When Zr2HfS2Te3Se (P1, triclinic) is calculated with r2SCAN+D3(BJ), the volume is 27.5 Å³ per atom.
When AgGaO2 (silver gallate) (Pna21, orthorhombic) ((100) in-plane biaxial strain of +0.5%) is calculated with PET-OMat-S (machine-learned potential), the volume is 14.2 Å³ per atom. In the lab, unstrained AgGaO2 (Pna21) shows a volume of 13.59 Å³/atom (293 K, diffraction).
We ran PET-OMat-S (machine-learned potential) on V3Co intermetallic (Pm-3n, cubic) (+2% [110] uniaxial strain) and found that its volume is 12.6 Å³ per atom.
When Föppl-structure dilithium peroxide ((10-10) in-plane biaxial strain of -1.5%) is calculated with DFT-HSE06, the volume is 7.8 Å³ per atom. Experiment gives unstrained LiO (P63/mmc) a volume of 8.47 Å³/atom (diffraction).
We ran MEAM (force field) on MnFe6 intermetallic (C2/m, monoclinic) (+2% [010] uniaxial strain) (remark: not the ground state) and found that its volume is 11.9 Å³ per atom.
When PtPdAuGa (P4mm) is calculated with DFT-PBEsol, the volume is 15.1 Å³ per atom.
We ran SevenNet-l3i5 (machine-learned potential) on WCo2Al (Fm-3m) and found that its volume is 12.8 Å³ per atom.
When GaTi2N MAX phase (+0.75% [0001] uniaxial strain) is calculated with DFT-PBEsol, the volume is 12.7 Å³ per atom.
When C4H3BrN2 (P21/c, monoclinic) (P = 2 GPa) is calculated with r2SCAN+D3(BJ), the volume is 10.8 Å³ per atom. Experimentally, C4H3BrN2 (P21/c) at ambient pressure has a volume of 12.61 Å³/atom (193 K, diffraction).
When IrCo3Pt intermetallic (R3m, rhombohedral) is calculated with SevenNet-l3i5 (machine-learned potential), the volume is 13.0 Å³ per atom.
We ran PET-MAD-S 1.6+D3(BJ) (machine-learned potential) on C4H8N2S2 (C2/c, monoclinic) (P = 4 GPa) and found that its volume is 7.9 Å³ per atom. Measurements on C4H8N2S2 (C2/c) at ambient pressure find a volume of 9.57 Å³/atom (273 K, diffraction).
When C6H6N2O4Se (Cc, monoclinic) is calculated with HSE06+D3, the volume is 10.6 Å³ per atom.